First-principles data

compound; symmetry; case; observed; theory; remark; result
AuBr3; P-1; pressure: 1.5 GPa; -; DD-RSH-CAM; -; calculated smallest direct gap 1.936 eV
Zn2AlNO2; Cmc21; -; -; r2SCAN; -; "density 5.003 g/cm³; mean distance to the nearest neighbour 1.863 Å; lattice constant a 9.462 Å; lattice constant b 5.531 Å; lattice constant c 5.169 Å; mean distance from the Al site to its 4 nearest neighbours 1.828 Å"
Y2Zn2AsSbO2; P4mm; -; -; LDA; doubtful: it includes the strain energy of another functional's geometry; energy of formation -1.9 eV/atom
BeZn3Te4; P3m1; -; -; AM05; doubtful: it includes the strain energy of another functional's geometry; energy of formation -0.4 eV/atom
TaCo2Al2; Fmmm; -; -; HSE06; -; volume 14 Å³/atom
MgSiAs2; Pna21; -; MgSiAs2 (I-42d): band gap 1.83 eV; HSE06; -; calculated band gap 2.1 eV
TaNbRuN3; Amm2; -; -; PET-OMAD-S (machine-learned potential); -; lowest optical phonon at the zone centre (negative if imaginary) -149.5 cm⁻¹
ScAl3N4; Amm2; pressure: 8 GPa; -; r2SCAN; -; "lattice constant a 3.131 Å; lattice constant b 6.309 Å; lattice constant c 8.895 Å; density 3.439 g/cm³; mean distance to the nearest neighbour 1.892 Å; shortest distance from N to its first shell of neighbours 1.848 Å"
SrCaS4; P2/c; -; -; HSE06; without LO-TO splitting; top optical phonon 491 cm-1
ScZr2Al; P4/mmm; -; -; LDA; -; energy of formation -0.2 eV/atom
CsAgSn2O3; C2; -; -; r2SCAN; -; energy of formation -1.1 eV/atom
CsNaY2Se4; P-6m2; -; -; r2SCAN; -; energy of formation -2.0 eV/atom
TiMoSi2; C2/m; -; -; r2SCAN; -; volume 14 Å³/atom
TiAs2O6F2; P-3; -; -; evGW0@r2SCAN; -; calculated band gap 6.1 eV
SnGe5Si2; Amm2; -; -; PBEsol; -; volume 23 Å³/atom
HgZnSn2Sb4; I-4; +3% shear deformation between [110] and [001]; -; LDA; -; "energy relative to the unstrained cell 2.542 meV/atom; shear stress 0.835 GPa"
Zn6S2SeTe3; P3m1; -; -; PBEsol; without LO-TO splitting; top optical phonon 322 cm-1
Zn2GeSiP4; I-4; -; -; PBEsol; -; "elastic constant C33 135.4 GPa; elastic constant C44 68.62 GPa; Poisson's ratio (Hill average) 0.248; longitudinal speed of sound in a polycrystal 6.425 km/s; transverse speed of sound in a polycrystal 3.718 km/s; elastic Debye temperature 458.9 K"
Ca2Li3; P-3m1; -; -; HISS; -; density of states within about 0.2 eV of the Fermi level 0.424 states/eV per atom
ScAl2N3; Imm2; -; -; PET-OMAD-S (machine-learned potential); -; volume 12 Å³/atom
Eu2Au4ZnGaIn2; C222; -; -; MACE-MPA-0 (machine-learned potential); -; volume 23 Å³/atom
GeSi5N8; F-43m; pressure: 6 GPa; -; PET-OMAD-S (machine-learned potential); -; volume 8 Å³/atom
CdHgMn2Te4; P3m1; on the lattice of CdHgZn2Te4; -; PBEsol+DMFT; -; "largest lasting moment of a d shell in the paramagnet 4.802 μB; largest instantaneous moment of a d shell 4.823 μB"
Ca2PdSe; R-3m; -; -; PET-OMat-S (machine-learned potential); without LO-TO splitting; top optical phonon 229 cm-1
InGaAs2O8; Immm; -; -; MACE-MPA-0 (machine-learned potential); -; bulk modulus 170 GPa
Ni4Zn3Al; I4/mmm; pressure: 7.5 GPa; -; PBEsol; -; lowest optical phonon at the zone centre (negative if imaginary) 174.3 cm⁻¹
Al2SeSI2; P-1; -; -; LDA; doubtful: it relaxed to a cell whose proportions differ from the given one's by over 8%; calculated band gap 1.6 eV
ScGa2Al2N5; R3m; -; -; PBEsol; -; energy of formation -1.1 eV/atom
Y5N; C2/m; -; -; vdW-DF3-opt2; -; volume 26 Å³/atom
Na2SrSnS4; I-42m; -; -; LDA+SOC; -; hole mass (harmonic mean over directions) 0.926 m_e
V5Si; Cmmm; -; -; r2SCAN; -; volume 13 Å³/atom
Hf4ZrS9Te; P3m1; uniaxially strained by -1.5% along [11-20]; -; r2SCAN+D3(BJ); -; volume 23 Å³/atom